Computed values

- lead tin sulfide (Pb4SnS5) in C2/m, monoclinic, As_S (next to 5 Pb and 1 Sn), substitution level 1/15: hybrid DFT (HSE06) (remark: doubtful) calculated widest gap near the Fermi level 0.286 eV [measured: undoped Pb0.8Sn0.2S (alloy, Pnma): band gap = 1.22 eV (295 K, diffuse reflectance)]
- La8Rh5Co intermetallic in I-4, tetragonal, Ag_Rh (site 1 of 2), substitution level 1/10: BLYP (remark: doubtful: it includes the strain energy of another functional's geometry) substitution energy 1.07 eV
- MgNi2In in P4/mmm, neutral Ni vacancy, 32-atom cell: DFT-PBEsol density of states within about 0.4 eV of the Fermi level 0.535 states/eV per atom
- strontium tungsten oxide (SrWO4) in C2/c, monoclinic: DD-RSH-CAM calculated widest gap near the Fermi level 7.884 eV, calculated gap between filled and empty levels 7.884 eV